crystal	symmetry	system	theory	remark	result	experiment
Ba2LaCoO6	Fm-3m	-	SCAN	-	total magnetic moment per atom 0.20 Bohr magnetons per atom	-
titanium(II) selenide	Pnma	uniaxially strained by +0.8% along [001]	PET-OMat-S (machine-learned potential)	-	mean atomic volume 17.6 Å³/atom	unstrained TiSe (Pnma): volume = 17.56 Å³/atom (diffraction)
aluminium(II) oxide	Imm2	-3% biaxial strain parallel to (010), zero out-of-plane strain	DFT-HSE06	-	nearest-neighbor distance averaged over all atoms 1.778 Å; d_min(Al–first shell) 1.778 Å; distance from aluminum to the furthest atom in its first coordination sphere 1.780 Å	-
Ru4Co2PdNi	Amm2	-	DFT-PBEsol	-	total magnetic moment per atom 0.38 Bohr magnetons per atom	-
Pb4SSe2Te	F222	+3% biaxial strain in the (110) plane, other dimensions held	DFT-r2SCAN	doubtful	energy relative to the unstrained structure 18.33 meV per atom	-
Sb4TeSe3I4	P3m1	-	rVV10	-	mean atomic volume 34.7 Å³/atom	-
Sc4IrAg2Zn	R-3m	at 12 GPa	DFT-HSE06	-	DOS within ~0.2 eV of E_F 0.509 states/eV per atom	-
LiBSe2	I-42d	-1.5% uniaxial deformation along [001], cell otherwise fixed	DFT-PBEsol	-	directional harmonic mean hole mass ⟨1/m_h*⟩⁻¹ 0.359 m0; median optical excitation energy 5.786 eV; energy relative to the unstrained structure 1.108 meV per atom; uniaxial stress (+ tensile, − compressive) -0.989 GPa	-
PtTaS2Se2	C2/m	-	r2SCAN+D3(BJ)	-	theoretical density 7.846 g cm⁻³; nearest-neighbor distance averaged over all atoms 2.466 Å; lattice parameter along the a axis 13.02 Å; b-axis length 3.562 Å; lattice constant c 6.141 Å; β (conventional cell) 117.2 °	-
A15 Mo3Al	-	uniaxially strained by +1% along [111]	DFT-r2SCAN	-	DOS within ~0.2 eV of E_F 0.448 states/eV per atom; energy relative to the unstrained structure 1.281 meV per atom; uniaxial stress (+ tensile, − compressive) 2.832 GPa	-
RuVCoGa	F-43m	-	r2SCAN+rVV10	-	formation enthalpy -0.38 eV per atom	-
Y4AlSb5	I4/m	-	mBEEF	doubtful: it includes the strain energy of another functional's geometry	formation enthalpy -0.92 eV per atom	-
CdMn2GeO6	R3	same cell size and shape as MgMn2GeO6	DFT-r2SCAN	-	calculated bandgap 0.74 eV	-
B4BiAsSb2	Amm2	(001) plane strained biaxially by +1.6%	DFT-PBEsol	-	median optical excitation energy 4.389 eV; energy relative to the unstrained structure 5.465 meV per atom; ⟨σ_∥⟩ (tension positive) 3.252 GPa	-
zinc monoselenide	R-3m	-	r2SCAN+D3(BJ)	-	mean atomic volume 24.8 Å³/atom	ZnSe (F-43m): volume = 22.76 Å³/atom (diffraction)
CaFeOTe	P21/m	(001) plane strained biaxially by -2%	DFT-PBEsol	-	total magnetic moment per atom 0.00 Bohr magnetons per atom	-
Hg2Cd2S3Se	Pmm2	-	DFT-HSE06	-	formation enthalpy -0.49 eV per atom	-
BaMgAg2Nb2O8	P-3	-	LAK	-	electron band mass 0.59 m0	-
C5H10N2O7P2	P-1	under 4 GPa pressure	r2SCAN+D4	doubtful	electron band mass 4.35 m0	-
pyrite-type platinum diphosphide	Pa-3	-	DFT-r2SCAN	-	VRH Poisson's ratio 0.218; polycrystalline P-wave velocity 6.376 km s⁻¹; v_t (polycrystal) 3.827 km s⁻¹; θ_D from the mean sound velocity 504.3 K	-
SrLi2Ni	Cmcm	-	DFT-HSE06	-	frequency of the lowest Γ-point optical mode (negative values denote imaginary frequencies) 53.60 cm⁻¹	-
Pu3Sn	P4mm	-	PET-OMat-S (machine-learned potential)	doubtful	mean atomic volume 24.3 Å³/atom	-
MgMnRu4Ga2	P4/mmm	-	PET-OMat-S (machine-learned potential)	-	polycrystalline shear modulus in the Voigt-Reuss-Hill approximation 84.87 GPa; isotropic Young's modulus in the Voigt–Reuss–Hill (VRH) scheme 221.1 GPa; single-crystal elastic constant C11 326.5 GPa; single-crystal elastic constant C12 92.79 GPa; single-crystal elastic constant C13 149.2 GPa; single-crystal elastic constant C33 245.3 GPa	-
Pr2Fe2O3Se2	I4/mmm	(001) plane strained biaxially by +1.5%	LDA (VWN)	-	total magnetic moment per atom 1.15 Bohr magnetons per atom	-
pyrochlore-type indium pyrosilicate	-	-	GLLB-SC	-	electron band mass 0.35 m0	-
Au3GaTe4	I-42m	-	PET-OMat-S (machine-learned potential)	-	mean atomic volume 30.9 Å³/atom	-
SrTe3	P-421m	-	vdW-DF3-opt2	-	formation enthalpy -0.83 eV per atom	-
RbMgBiCl6	P312	under 4.5 GPa pressure	SCAN	-	absorption edge at α = 10 μm⁻¹ 4.366 eV; reflectance (589 nm) 11.20 %; refractive index n (λ = 589 nm) 2.006; extinction coefficient k at 589 nm 0.000; refractive index n (λ = 193 nm) 1.212; extinction coefficient k at 193 nm 0.998	-
carbon bisulfide	P42/mnm	-	r2SCAN+rVV10	doubtful	electron band mass 1.14 m0	-
VHg	P21/m	-	DFT-HSE06	-	calculated bandgap 0.00 eV	-
Hf3Zr3GeSi2	P-62m	same cell size and shape as Hf3Ti3GeSi2	DFT (LDA)	-	DOS within ~0.2 eV of E_F 0.832 states/eV per atom	-
BaCa2Cd	Cmcm	-	DFT-HSE06	-	mean atomic volume 42.6 Å³/atom	-